Computed values

compound; symmetry; case; functional; remark; result; measured
SrCaMgP2; Cmc21, #36; holes; HSE06+SOC; -; "maximum S²σ/τ at 300 K for abs(S) ≥ 100 μV/K 4.1 ×10¹⁰ W/(m K² s); maximum S²σ/τ at 600 K for abs(S) ≥ 100 μV/K 14 ×10¹⁰ W/(m K² s)"; -
Sr2Pd3O8; R-3m, #166; -; r2SCAN+SOC; The undoped crystal's own electrons and holes change the coefficient by 10 μV/K or more up to 10¹⁸ per cm³ at 600 K and up to 10¹⁹ at 900 K, and the second set's often at heavier doping and lower temperature too. Those values, of which some even have their sign reversed, hang on the gap, and on giving electrons and holes the same relaxation time. r2SCAN usually makes a gap too narrow. HSE06 gives these bands a gap of 2.35 eV; "Seebeck coefficient S of the undoped material at 600 K -122 uV/K; Seebeck coefficient S of the undoped material at 900 K -109 uV/K"; -
C15 TaV2; -; -; r2SCAN meta-GGA; -; calculated E_g^SOC 0.00 eV; band gap = 0 eV (C-15, a metal, no gap)
NiGa2S4; P-3m1, #164; -; r2SCAN+rVV10; without LO-TO splitting; highest Γ-point phonon frequency 458 cm⁻¹; highest zone-centre phonon = 450 cm⁻¹ (trigonal layered, single crystal, Raman scattering)